Calculated properties

* NaMgP (space group #189): r2SCAN volumetric mass density 2.19 g/cm3, E_coh per atom 2.71 eV/atom
* Ni₃GeTe₂ (space group #194): r2SCAN+rVV10 maximum plasma frequency over all directions 4.54 eV, average basal-plane plasma frequency ωpl 4.54 eV
* Tl₃ScCl₆ (space group #225): HSE06 theoretical band-gap energy 3.79 eV
* Th4Si3Te2 (space group P-3m1): r2SCAN volumetric mass density 8.54 g/cm3, formation energy with respect to competing phases 6 meV atom⁻¹, E_coh per atom 5.75 eV/atom, electronic density of states at the Fermi level N(EF) 0.43 per eV per atom
* CsSn2Br5 (space group I4/mcm): HSE06+D3 V/N 32.7 Å³ per atom; vs experiment: volume = 34.36 Å³/atom (diffraction)
* Ga2Al4O9 (space group P-3c1), temperature: 300, bands: hse06, carriers: holes, doping: 19: phonons at Γ and the response to a field (r2SCAN) εs (AMSET input) 11.3, effective POP energy 90 meV
* rubidium tetrafluoroborate (space group #141): r2SCAN ε∞ (r2SCAN) 1.86
* LiNbWO₄ (space group #25): r2SCAN+U volumetric mass density 7.43 g/cm3, formation energy with respect to competing phases 135 meV atom⁻¹
* PbSnTe₄ (space group #156), compare: mixture: LDA against the same mixture LDA energy relative to the mixture of competing phases 97 meV atom⁻¹
* MgAl2S4 (space group I-42m): PET-OMAD isochore slope dP/dT at 300 K computed with a machine-learned force field 0.57 MPa/K
* As₃P (space group #166): r2SCAN theoretical Eg^dir 0.91 eV
* tin(II) chloride fluoride (space group #62), gap: HSE06, wavelength: 532, thickness: 500: PBE with spin-orbit coupling, by independent particles and with the shift to HSE06's gap ion-clamped dielectric constant (independent-particle approximation, SOC included) 4.17